Crystal  Symmetry  Case  Method  Remark  Result  experiment
SrMg2As2  P-3m1  (10-11) surface, 16.9 Å film  LDA  -  valence band maximum below the vacuum level 4.0 eV  -
Cs2CuNbS4  Fddd  -  PBEsol  -  CBM effective mass 2.60 m_e  -
Zr2V3Ir  P63/mmc  (10-10) surface, 13.3 Å film  HSE06  -  work function φ 3.5 eV  -
ScAlO3 perovskite  Pnma  Li substituting for Sc, 1 in 8  WC  doubtful: the moment doesn't fit the electron count, so bands are partly filled on this k-mesh  net μ<sub>spin</sub> per cell 1.63 μB; max. atomic spin moment m<sub>s</sub> 0.369 μB  -
Pb<sub>2</sub>K<sub>2</sub>Ge<sub>2</sub>O<sub>7</sub>  P-3  (10-10) surface plane, 10.0 Å thick  HSE06  -  surface energy σ 0.6 J/m2  -
SnCu<sub>2</sub>SSe<sub>2</sub>  Cmc2<sub>1</sub>  (110) surface plane, 5.9 Å thick  HSE06  -  valence band maximum below the vacuum level 5.7 eV  -
In<sub>4</sub>CdAs<sub>4</sub>Se  R3m  (11-20) surface plane, 8.6 Å thick  PBEsol  -  valence band maximum below the vacuum level 5.0 eV  -
SmKF<sub>4</sub>  Pnma  (001) surface plane, 15.3 Å thick  HSE06  -  max. atomic spin moment m<sub>s</sub> 4.881 μB  -
Nb<sub>3</sub>Ti<sub>2</sub>CN<sub>4</sub>  P-6m2  neutral nitrogen vacancy (next to 3 Nb and 3 Ti), vs. pure elements, 40 atoms/cell  PET-OMat-S (machine-learned potential)  -  defect formation enthalpy ΔH<sub>f</sub> 3.4 eV  -
Sc4AsSbBi2  P2/m  neutral Sc vacancy (next to 2 As, 3 Bi and 1 Sb), 32-atom cell  PBEsol  -  near-Fermi-level density of states (DOS, window half-width ≈ 0.4 eV) 0.343 states/eV per atom  -
Ti6Al2O  Fm-3m  neutral Al vacancy, 36-atom cell, from the pure elements  MACE-MPA-0 (machine-learned potential)  -  defect formation enthalpy ΔH<sub>f</sub> 3.2 eV  -
Co<sub>2</sub>Fe<sub>7</sub>  P-3m1  (10-10) surface plane, 13.7 Å thick  HSE06  doubtful: it includes the strain energy of another functional's geometry  surface energy σ 2.4 J/m2  -
Pt<sub>2</sub>Ru<sub>5</sub>  Immm  -  PET-MAD-S 1.6 (machine-learned potential)  -  softest optical mode frequency at q = 0 (negative if unstable) 82.20 cm⁻¹  -
Sr3GeO  Pnma  (001) surface, 14.1 Å film  MACE-MPA-0 (machine-learned potential)  doubtful: the cell's symmetry or starting geometry may have kept it from a lower structure  surface energy σ 0.5 J/m2  -
beta-aluminum titanate  -  scandium atom occupying a titanium lattice site, 1 of 6 replaced  HSE06  -  theoretical largest gap near E<sub>F</sub> 4.448 eV; theoretical E<sub>gap</sub> (HOMO-LUMO) 0.000 eV  -
UAs  Fm-3m  Zn substituting for As, 1 in 16  PET-OMat-S (machine-learned potential)  -  ΔE<sub>sub</sub> 3.4 eV  -
Ga<sub>2</sub>Zn<sub>2</sub>LaCa<sub>2</sub>  R-3m  -  r2SCAN  -  near-Fermi-level density of states (DOS, window half-width ≈ 0.2 eV) 0.442 states/eV per atom  -
manganese disulfide (MnS<sub>2</sub>)  Pm  neutral interstitial copper atom, 24-atom simulation cell, Mn-rich chemical potentials  HSE06  doubtful: it includes the strain energy of another functional's geometry  defect formation enthalpy ΔH<sub>f</sub> -0.3 eV  -
zirconium germanate (ZrGeO<sub>4</sub>)  C2/c  tantalum atom occupying a zirconium lattice site, 1 of 4 replaced  r2SCAN  -  net μ<sub>spin</sub> per cell 0.999 μB; max. atomic spin moment m<sub>s</sub> 0.734 μB  -
Ca<sub>2</sub>SrBaSb<sub>2</sub>O  I4mm  (100) surface plane, 7.2 Å thick  r2SCAN  -  surface energy σ 1.0 J/m2  -
beta-MgMoO4  C2/m  P substituting for O (site 1 of 5), 1 in 32  RS-DDH  doubtful  theoretical largest gap near E<sub>F</sub> 2.856 eV  undoped MgMoO4 (C2/m): band gap = 4.97 eV (single crystal, optical absorption edge)
BeMgSi<sub>2</sub>AsP<sub>3</sub>  P1  -  PBEsol  -  atomic volume 19 Å3/atom  -
Zr4NiBi2  I4/mcm  (101) surface, 11.5 Å film  r²SCAN+rVV10  -  near-Fermi-level density of states (DOS, window half-width ≈ 0.2 eV) 0.884 states/eV per atom  -
In<sub>7</sub>Te<sub>10</sub>  R32  -  rVV10  doubtful: it includes the strain energy of another functional's geometry  formation enthalpy -0.3 eV per atom  -
wurtzite gallium phosphide  P6<sub>3</sub>mc  copper atom occupying a gallium lattice site, 1 of 18 replaced  PBEsol  doubtful: it includes the strain energy of another functional's geometry  ΔE<sub>sub</sub> 1.9 eV  -
Mo2SSe3  Pmc21  sheet, 1 layer  HISS  doubtful  EA 4.1 eV  -
LuAP (LuAlO<sub>3</sub>)  Imma  indium atom occupying an aluminum lattice site, 1 of 8 replaced  PBEsol  -  ΔE<sub>sub</sub> 5.3 eV  -
Y<sub>3</sub>SbO<sub>7</sub>  Cmcm  iridium atom occupying an antimony lattice site, 1 of 4 replaced  DD-PBE0  -  theoretical E<sub>gap</sub> (HOMO-LUMO) 2.625 eV; net μ<sub>spin</sub> per cell 2 μB; max. atomic spin moment m<sub>s</sub> 1.114 μB  -
Sr4PbO5  I4  Bi substituting for Pb, 1 in 4  r2SCAN  -  cell parameter a 8.111 Å; lattice parameter c 5.277 Å; avg. dopant–NN distance 2.267 Å; atomic volume change ΔΩ/Ω<sub>0</sub> 0.176 %  -
GaIn<sub>5</sub>PSb<sub>5</sub>  Cm  neutral indium vacancy (site 1 of 5), vs. pure elements, 36 atoms/cell  PET-OMAD-S (machine-learned potential)  -  defect formation enthalpy ΔH<sub>f</sub> 1.9 eV  -
Sc<sub>2</sub>Ba<sub>2</sub>O<sub>5</sub>  C2/c  hydrogen atom occupying an oxygen lattice site (site 2 of 4), 1 of 20 replaced  HSE06  doubtful: two programs disagree under PBEsol  theoretical largest gap near E<sub>F</sub> 2.660 eV; theoretical E<sub>gap</sub> (HOMO-LUMO) 1.048 eV; net μ<sub>spin</sub> per cell 1 μB  -
HfCu<sub>2</sub>Se<sub>3</sub>  P2<sub>1</sub>/m  neutral copper antisite on the hafnium site, vs. pure elements, 24 atoms/cell  vdW-DF-C09  doubtful: it includes the strain energy of another functional's geometry  defect formation enthalpy ΔH<sub>f</sub> 4.5 eV  -